First-principles data

N12 run on Zr2Ta3NbN2 in P4mm, -0.8% biaxial strain in the (001) plane finished: DOS within ~0.2 eV of EF = 0.644 states/eV per atom
MS2 run on MnNiCl6 in No. 162 finished: largest single-site spin moment (m_max) = 2.809 μ_B
PBEsol+U run on Pb2Zn2SeTe3 in No. 156 finished: calculated lowest direct band-gap energy E_dir = 1.299 eV
SevenNet-0 (machine-learned potential) run on BaSrAg2BiSb in No. 44 (remark: without LO-TO splitting) finished: highest phonon wavenumber at q = 0 (without LO–TO splitting) = 123 cm⁻¹
PET-OMat-S (machine-learned potential) run on Mn2FePtNi2 in No. 156 finished: G_VRH = 34.75 GPa, aggregate Young's modulus Y (VRH) = 95.95 GPa, elastic stiffness c11 = 240.6 GPa, elastic stiffness c12 = 107.5 GPa, elastic stiffness c13 = 59.14 GPa, elastic stiffness c33 = 274.0 GPa
HISS run on Eu2MgZnAl6 in No. 21, +3% biaxial strain in (100), no Poisson relaxation finished: spin polarization near EF = -2.35 %, largest single-site spin moment (m_max) = 7.006 μ_B, E_strained − E_unstrained = 17.19 meV per atom, direction-averaged in-plane stress σip (positive for tension) = 3.901 GPa
r²SCAN run on La2Co2Si in R-3m finished: DOS within ~0.2 eV of EF = 1.021 states/eV per atom
GGA-PBEsol run on niobium oxide arsenate (NbAsO5) in No. 129 finished: bulk modulus K = 105 GPa
r²SCAN run on Cs2NaTiCl6 in No. 225, pressure: 3 GPa finished: average volume per atom = 25.6 Å3/atom
GGA-PBEsol run on HgCdSeTe in P-4m2, Pmm2 order with 33% unlike pairs finished: average volume per atom = 31.4 Å3/atom
r²SCAN run on Hf3CrN4 in No. 166 finished: DOS within ~0.2 eV of EF = 0.247 states/eV per atom, spin polarization near EF = -22.20 %, largest single-site spin moment (m_max) = 2.227 μ_B
r²SCAN run on Ga2Ge2O7 in No. 15 finished: ΔEf = -1.93 eV per atom
SevenNet-l3i5 (machine-learned potential) run on SrCuO2 in Cmmm (remark: without LO-TO splitting) finished: highest phonon wavenumber at q = 0 (without LO–TO splitting) = 494 cm⁻¹ [experiment: SrCuO2 (Cmcm): highest zone-centre phonon = 580 cm⁻¹ (single crystal, polarized far-infrared reflectivity fit)]
GGA-PBEsol run on Zr4AsSe5 in No. 12, ε_biax = +1.2% in the (001) plane finished: DOS within ~0.2 eV of EF = 0.414 states/eV per atom, E_strained − E_unstrained = 3.006 meV per atom, direction-averaged in-plane stress σip (positive for tension) = 1.705 GPa
HSE06@PBE run on ordered Ga0.8Al0.2As in No. 82, ε_biax = +1% in the (001) plane finished: calculated band-gap energy = 1.36 eV [experiment: Ga0.8Al0.2As (alloy, F-43m): band gap = 1.7 eV (film, host layers of quantum well solar cell)]
r²SCAN run on Hg4PbTe5 in No. 166 finished: average volume per atom = 29.5 Å3/atom